Computed values

Within GGA-PBE, the (100) surface plane of monoclinic ordered K0.8Na0.2Cl in C2/m (slab thickness = 19.1 Å) is found to have an ionisation energy of 4.79 eV. Within PBE+D3(BJ), the (110) surface plane of cubic aluminum antimonide in F-43m (slab thickness = 4.4 Å) is found to have an ionisation energy of 4.94 eV. When it is measured, the ionisation energy is 5.22 eV ((110) face). Within HSE, a sheet of GeBiSbTe4 in R3m (1 layer) (remark: doubtful) is found to have an ionisation energy of 5.42 eV. Within rev-vdW-DF2, a two-dimensional crystal of orthorhombic palladium disulfide (3-layer slab) is found to have an ionisation energy of 5.22 eV. A (0001) surface slab of silicon nitride (about 7 Å thick, with phosphorus in place of the outermost nitrogen) was studied in PBE+D3(BJ), where its ionisation energy equals 5.80 eV. The (010) surface plane of monoclinic ordered Ga0.75In0.25N in Cm (slab thickness = 6.6 Å) was studied in HSE06@PBE, where its ionisation energy equals 6.39 eV. Within DFT-LDA, the (11-20) surface of Ga5P3As2 in R3m (4.0 Å film) is found to have an ionisation energy of 5.57 eV. The (11-20) surface of PbAl2HfO6 in P-3m1 (7.0 Å film) was studied in HSE, where its ionisation energy equals 5.40 eV. Within PW91, the (11-20) surface of AgBiS2 in R-3m (8.1 Å film) is found to have an ionisation energy of 4.84 eV. The (010) surface plane of monoclinic SrSnS2 in P21/c (slab thickness = 11.7 Å) was studied in r²SCAN, where its ionisation energy equals 4.07 eV. The (11-20) surface plane of rhombohedral ordered InP0.4As0.6 in R3m (slab thickness = 4.2 Å) was studied in GGA-PBEsol, where its ionisation energy equals 5.21 eV. A two-dimensional crystal of 1T-tin diselenide (3-layer slab) was studied in PBE+D3, where its ionisation energy equals 5.90 eV.